Calculated properties

1. Na2SrSiO4 in I-42m: MGGAC electron effective mass m* 0.46 m0
2. Hf3ZrB2S2 in P3m1, No. 156: r²SCAN calculated density 9.228 g/cm³, average distance from each atom to its closest neighbor 2.450 Å, cell length a 3.486 Å, unit-cell edge length c 12.18 Å, ⟨dNN⟩ (B site, 6-fold coordination) 2.377 Å
3. Ca2AuAs in Fm-3m, No. 225, on the lattice of Ca2AuSb: r²SCAN average distance from each atom to its closest neighbor 3.243 Å, ⟨dNN⟩ (As site, 8-fold coordination) 3.243 Å
4. P in R-3m, No. 166: LDA lowest q = 0 optical phonon frequency ν_opt (minus sign if imaginary) 50.13 cm^-1
5. Mg6S5 in C2/m, No. 12: PET-MAD-S 1.6+D3(BJ) (machine-learned potential) average volume per atom 18.2 Å³ per atom
6. NaBaP in P4/nmm, No. 129: PBEsol+SOC calculated minimum direct band gap 0.460 eV
7. Ti2HfCN2 in I4/mmm, No. 139: LDA calculated bandgap 0.00 eV
8. C16 Zr2Ni: HSE06 electronic density of states near the Fermi level (within about 0.2 eV) 0.631 states/eV per atom
9. Ir2Te in P63/mmc, No. 194: HISS average volume per atom 18.2 Å³ per atom
10. InGa in P-6m2: TPSS electronic density of states near the Fermi level (within about 0.2 eV) 0.438 states/eV per atom, average band velocity magnitude at EF 13.49 10⁵ m/s
11. AgHg2InTe4 in I-42m, No. 121: r²SCAN average volume per atom 34.8 Å³ per atom
12. TaMo5 in Cmmm, No. 65, -1% biaxial strain in the (001) plane: r2SCAN+SOC electronic density of states near the Fermi level (within about 0.2 eV) 0.464 states/eV per atom, total energy per atom referenced to zero strain 4.484 meV per atom, average of the two in-plane principal stresses (tension taken as positive) -4.667 GPa
13. HgZn2SSe2 in Cm, No. 8: r2SCAN+D3(BJ)-ATM formation enthalpy -0.67 eV atom⁻¹
14. RbInSnBr6 in P312, No. 149: MACE-MPA-0 (machine-learned potential) elastic constant C44 4.31 GPa, VRH Poisson's ratio 0.334, polycrystalline P-wave velocity 2.103 km/s, transverse elastic wave velocity in the polycrystal 1.049 km/s, Debye temperature from elastic wave velocities 101.0 K
15. Co3Pt6NiPd2 in P-1: r²SCAN formation enthalpy -0.09 eV atom⁻¹
16. TiRh2In in P4/mmm, No. 123: PET-MAD-S 1.6 (machine-learned potential) (remark: doubtful: it relaxed to a cell whose proportions differ from the given one's by over 8%) lowest q = 0 optical phonon frequency ν_opt (minus sign if imaginary) 87.14 cm^-1
17. SnGeSi2O8 in C2/m, No. 12: r2SCAN+rVV10 calculated minimum direct band gap 3.566 eV
18. Fr2K2OBr2 in I4/mmm, No. 139: LDA (remark: doubtful: it includes the strain energy of another functional's geometry) formation enthalpy -1.68 eV atom⁻¹
19. GaAl2As3 in I-4m2, No. 119, -1% uniaxial strain along [001]: PBE0 (remark: doubtful: the k-mesh, or the interpolation on it, may be too coarse) calculated bandgap 2.63 eV
20. Ga2BNP2 in Cm, No. 8: MACE-MPA-0 (machine-learned potential) VRH shear modulus G 42.81 GPa, modulus of elasticity (Hill average) 109.3 GPa, VRH Poisson's ratio 0.276, empirically predicted hardness HV 6.464 GPa, polycrystalline P-wave velocity 5.669 km/s, transverse elastic wave velocity in the polycrystal 3.151 km/s
21. monoclinic Ba2BiSbO6: SevenNet-l3i5 (machine-learned potential) average volume per atom 16.2 Å³ per atom [experiment: volume = 15.54 Å³/atom (diffraction)]
22. PdNi2InSb in P3m1, No. 156, at 5 GPa: HSE06 electronic density of states near the Fermi level (within about 0.2 eV) 0.365 states/eV per atom
23. Y2ZrAs3 in I4/mmm, No. 139: PBEsol formation enthalpy -1.43 eV atom⁻¹
24. ZrTi3Si4 in Cm, -2% uniaxial strain along [100]: r2SCAN+D3(BJ) electronic density of states near the Fermi level (within about 0.2 eV) 0.369 states/eV per atom, total energy per atom referenced to zero strain 3.517 meV per atom, axial stress under uniaxial loading (tensile positive) -3.579 GPa